Simulation summary

TiSi4TaC6 [P3m1], P substituting for Si (site 1 of 4), 1 in 16 / r2SCAN meta-GGA / DOS near EF (about ±0.4 eV): 0.164 states/eV per atom
rhombohedral Fe₂O₃ [No. 167], Br on the O site, on 1 of 24 sublattice sites / r²SCAN+rVV10 / DOS near EF (about ±0.4 eV): 0.291 states/eV per atom / spin polarisation near the Fermi level: -90.36 % / max. atomic spin moment ms: 4.052 Bohr magnetons
rhombohedral OsZnF₆ [No. 148] / r2SCAN meta-GGA (remark: doubtful: the run may have ended in a false, metastable or unconverged electronic or spin state) / DOS near EF (about ±0.4 eV): 0.368 states/eV per atom / spin polarisation near the Fermi level: -100 % / max. atomic spin moment ms: 1.203 Bohr magnetons
monoclinic Al₂AuZr₂ [No. 12] / r²SCAN+D3(BJ)-ATM / DOS near EF (about ±0.4 eV): 0.560 states/eV per atom
tetragonal Al₈ReNb₂₃ [No. 119] / SOGGA11 / DOS near EF (about ±0.4 eV): 1.186 states/eV per atom
tetragonal Zn₃Ca₂ [No. 127] / r2SCAN meta-GGA / DOS near EF (about ±0.4 eV): 0.655 states/eV per atom
RuB2 [Pmmn] / DFT (PBEsol) / DOS near EF (about ±0.4 eV): 0.256 states/eV per atom / shear modulus (VRH average): 176.2 GPa / Hill Young's modulus EH: 443.1 GPa / Poisson's ratio (Voigt–Reuss–Hill average): 0.257 / polycrystalline longitudinal elastic wave velocity vl: 8.377 km/s / isotropic aggregate VS: 4.789 km/s; vs experiment: Young's modulus = 366 GPa (polycrystal, nanoindentation)
tetragonal CuSr₂O₂ClI [No. 107] / r2SCAN meta-GGA / DOS near EF (about ±0.4 eV): 0.135 states/eV per atom